First-principles data

We ran PBEsol on MgAuF3 (space group Pm-3m, cubic) (on the lattice of MgHgF3) and found that its mean NN distance is 2.161 Å and its average of the 12 shortest interatomic distances from the Au site is 2.822 Å.
We ran PBE on rocksalt barium telluride (space group Fm-3m, cubic) (+2.4% uniaxial strain along [001]) and found that its energy relative to the unstrained structure is 4.599 meV per atom and its uniaxial normal stress (compression negative) is 1.321 GPa.
We ran AM05 on Fe (iron) (space group Fm-3m, cubic) (remark: doubtful) and found that its N(E) within ~0.2 eV of E_F is 1.606 states/eV per atom and its average Fermi velocity is 3.760 10⁵ m/s.
When Hf2ZrC2N (space group P3m1, trigonal) is calculated with PET-MAD-S 1.6 (machine-learned potential) (remark: without LO-TO splitting), the top zone-centre optical mode is 635 1/cm.
When LuIn3 (space group Pm-3m, cubic) is calculated with CHGNet 0.3.0 (machine-learned potential), the average volume per atom is 24.5 Å³ per atom. As measured, it has a volume of 23.59 Å³/atom (diffraction).
When ordered Sn0.25Ge0.5Si0.25O2 (space group Cmm2, orthorhombic) is calculated with LDA, the m_e* is 0.26 m₀.
We ran PBE+D3(BJ) on TiReS2Se2 (space group P-6m2, hexagonal) and found that its average volume per atom is 18.5 Å³ per atom.
When K2Mg2PSb (space group P3m1) is calculated with PET-MAD-S 1.6 (machine-learned potential), the formation energy from the elements is -0.53 eV atom⁻¹.
We ran PBEsol on Pd3CuSn2 (space group Immm, orthorhombic) (remark: doubtful: it relaxed to a cell whose proportions differ from the given one's by over 8%) and found that its N(E) within ~0.2 eV of E_F is 0.386 states/eV per atom.
When PdCo3Si4 (space group R3, rhombohedral) is calculated with PBE, the bulk modulus B is 199 GPa.
When CaFCl (space group P4/nmm, tetragonal) (+1.5% biaxial strain in the (001) plane) is calculated with PBE, the calculated min. direct gap is 5.675 eV.
We ran PBEsol on Zr3Si3N8 (space group C2, monoclinic) (remark: doubtful) and found that its directionally averaged hole effective mass (harmonic mean) is 1.402 m₀.
We ran PBEsol on Ni3Ag3Sn2 (space group Pm, monoclinic) and found that its average volume per atom is 16.8 Å³ per atom.
When CSi3 (space group R3m, rhombohedral) is calculated with PBE (remark: without LO-TO splitting), the top zone-centre optical mode is 701 1/cm.
When TiVSi4 (space group Amm2, orthorhombic) (+1.2% biaxial strain in the (010) plane) is calculated with PBEsol, the first-shell Si bond distance (max.) is 3.151 Å and the out-of-plane strain ε_⊥ for the (010) orientation is -0.908 %.
We ran GFN1-xTB (tight binding) on PbSi3C2Ge2 (space group P3m1) (at 2 GPa) and found that its average volume per atom is 17.0 Å³ per atom.
We ran PBE on α-quartz-type carbon dioxide and found that its total-energy difference E − E_P41212 is 93.52 meV per atom.
We ran PBE+U on double perovskite Bi2MnNiO6 (space group P21/c, monoclinic) and found that its unit-cell parameter a is 5.413 Å, its lattice parameter b is 5.695 Å, its lattice parameter c is 9.446 Å and its β angle of the conventional unit cell is 124.8 degrees.
When SrSc2SnO6 (space group R32, rhombohedral) is calculated with PBE, the unit-cell parameter a is 5.682 Å, the lattice parameter c is 14.30 Å, the theoretical density is 4.885 g/cm^3 and the mean NN distance is 2.052 Å.
We ran LDA on PbZn2PSb (space group P4mm, tetragonal) and found that its N(E) within ~0.2 eV of E_F is 0.391 states/eV per atom.
We ran PBEsol on NiSbS (space group P213) and found that its unit-cell parameter a is 5.858 Å, its theoretical density is 7.021 g/cm^3, its mean NN distance is 2.399 Å, its shortest S nearest-neighbour distance is 2.328 Å and its first-shell S bond distance (max.) is 2.556 Å. Experimentally, it has a = 5.9 Å (pyrite-like) and a density of 6.65 g/cm³ (ullmannite, specific gravity of mineral).
When ordered AlP0.5As0.5 (space group P-4m2, tetragonal) is calculated with HSE06, the calculated min. direct gap is 2.148 eV.
When KScO2 (space group I41/amd, tetragonal) is calculated with PBEsol, the calculated min. direct gap is 2.582 eV.
When CHfSiO6 (space group P1, triclinic) (+3% biaxial strain in the (100) plane) is calculated with PBEsol (remark: doubtful), the directionally averaged hole effective mass (harmonic mean) is 2.460 m₀.